Calculated properties

compound & space group & system & functional & remark & result & measured \\
\hline
cobalt platinum palladium silicide (CoPtPd2Si5) & P3m1, #156 & -1.5% uniaxial strain along [0001] & HSE06 & - & calculated band gap 0.00 eV & - \\
IrPb2 intermetallic & Fm-3m, #225 & - & PET-MAD-S 1.6 (machine-learned potential) & - & lowest optical phonon at the zone centre (negative if imaginary) 103.6 cm⁻¹ & - \\
K2NiF4-type Ba2ZrO4 & - & - & LAK & - & volume 17.4 Å³ per atom & volume = 17.16 Å³/atom (diffraction) \\
cubic BTO & Pm-3m, #221 & at 8 GPa & PBEsol & - & calculated smallest direct gap 1.917 eV & BaTiO3 (Pm-3m) at ambient pressure: band gap = 3.41 eV (thermal gap from high-temperature equilibrium conductivity (above 600 C), conductivity minimum vs PO2) \\
Sc3MoCo4 intermetallic & P4/mmm, #123 & - & PBEsol & - & volume 14.2 Å³ per atom & - \\
LiAgInTaTe4 & P222, #16 & - & r2SCAN & - & volume 34.1 Å³ per atom & - \\
Ag2HfS2Se & C2/m & - & HSE06 & - & lattice constant a 19.59 Å; lattice constant b 3.848 Å; lattice constant c 7.373 Å; density 6.422 g/cm³; mean distance to the nearest neighbour 2.474 Å; β of the conventional cell 90.82 ° & - \\
Mo2ZnC & R3m & - & PET-OMAD-S (machine-learned potential) & - & bulk modulus 172 GPa & - \\
Zr3Sc3Rh4In6 intermetallic & Amm2, #38 & - & GAM & - & density of states within about 0.4 eV of the Fermi level 0.653 states/eV per atom & - \\
SrN6 & P21/m & +1.5% uniaxial strain along [100] & PBEsol & - & volume 14.1 Å³ per atom & - \\
PdPt3GeSi3 & R3m, #160 & - & LAK & doubtful: it includes the strain energy of another functional's geometry & formation energy -0.36 eV per atom & - \\
TiPt8 intermetallic & I4/mmm, #139 & -2% uniaxial strain along [110] & PBEsol & - & volume 14.8 Å³ per atom & unstrained TiPt8 (I4/mmm): volume = 14.96 Å³/atom (diffraction) \\
Hg3Zn3SSe5 & P3m1, #156 & +2.4% biaxial strain in the (0001) plane & HSE06 & - & calculated smallest direct gap 0.628 eV & - \\
KO & Cmce & +0.75% uniaxial strain along [100] & HSE06 & - & volume 19.3 Å³ per atom & unstrained KO (Cmce): volume = 19.10 Å³/atom (diffraction) \\
Bi2Sb2STe5 & R3m & - & LDA & - & electron effective mass 0.19 electron masses & - \\
TiNbSe & P4/nmm & - & r2SCAN+D3(BJ) & - & volume 18.2 Å³ per atom & - \\
Fe2Au5Si & Pbam & - & optB86b-vdW & not the ground state & density of states within about 0.4 eV of the Fermi level 0.873 states/eV per atom; spin polarisation near the Fermi level -64.44 %; largest spin moment on one atom 2.911 μB & - \\
LuIn2 & P6/mmm & - & r2SCAN & - & bulk modulus 68 GPa & - \\
Nb8Mo6FeNi & Fmmm & at 6 GPa & PBEsol & - & density of states within about 0.4 eV of the Fermi level 0.764 states/eV per atom & - \\
ordered Ga0.25Al0.75P0.5As0.5 & Amm2, #38 & -0.8% biaxial strain in the (010) plane & HISS & - & calculated band gap 2.16 eV & - \\
Fe2Co7Pt3 & Cm & -1% biaxial strain in the (001) plane & PBEsol & - & volume 11.8 Å³ per atom & - \\
NaLiBeGeSe4 & I-4 & - & r2SCAN & - & hole mass (harmonic mean over directions) 0.645 m_e & - \\
InGaAl4Bi2Sb4 & Cm & - & EV93 & - & electron effective mass 0.03 electron masses & - \\
potassium tungsten oxide (K4WO5) & I4, #79 & -1% biaxial strain in the (110) plane & HSE06 & - & calculated smallest direct gap 4.826 eV; energy relative to the unstrained cell 0.471 meV/atom; mean in-plane stress, positive in tension -0.558 GPa & - \\
In4NAs3 & P3m1, #156 & - & r2SCAN & - & volume 25.0 Å³ per atom & - \\
Sc3InAl2N6 & Amm2 & on the lattice of Sc3InGa2N6 & HSE06 & - & calculated smallest direct gap 1.914 eV & - \\
TaCoRuAl5 & Pmm2 & - & PBEsol & without LO-TO splitting & highest zone-center phonon 472 cm⁻¹ & - \\
SiSe2 (silicon diselenide) & P-3m1, #164 & +1.5% biaxial strain in the (0001) plane & MACE-MPA-0+D3(BJ) (machine-learned potential) & - & energy relative to the unstrained cell 5.423 meV/atom; mean in-plane stress, positive in tension 2.709 GPa & - \\
Sc3C2Ge & P63/mmc, #194 & -0.75% biaxial strain in the (11-20) plane & PBEsol & - & strain normal to the (11-20) plane 0.809 % & - \\
Ge5C3 & P-4m2 & - & PBEsol & - & density of states within about 0.2 eV of the Fermi level 0.247 states/eV per atom & - \\
sodium gallium chloride (Na4GaCl5) & C2/m, #12 & -1% biaxial strain in the (001) plane & r2SCAN & - & electron effective mass 1.43 electron masses & - \\
half-Heusler TiNiPb & - & - & SCAN & - & formation energy -0.43 eV per atom & - \\